Simulation summary

Nd2MgSiO6 in #148 | r2SCAN meta-GGA | volume 10.8 Å³/atom
strontium beryllium oxide SrBe4O5 in #35 | r2SCAN meta-GGA | volume 10.6 Å³/atom
YTeCl in #62 | r2SCAN meta-GGA | volume 30.8 Å³/atom
FeCo5Al4 in P4/mmm | r2SCAN meta-GGA | volume 11.4 Å³/atom
Sc4SbO4(AsO4)3 in #115 | r2SCAN meta-GGA | volume 11.9 Å³/atom
N-Nb2O5 in C2/m | r2SCAN meta-GGA | volume 14.1 Å³/atom; vs lab value: Nb2O5 (C2/c): volume = 11.91 Å³/atom (diffraction)
beryllium gallium telluride BeGa2Te4 in #82 | r2SCAN+rVV10 | volume 28.3 Å³/atom
Zr3O3N2 in #63 | r2SCAN meta-GGA | volume 14.3 Å³/atom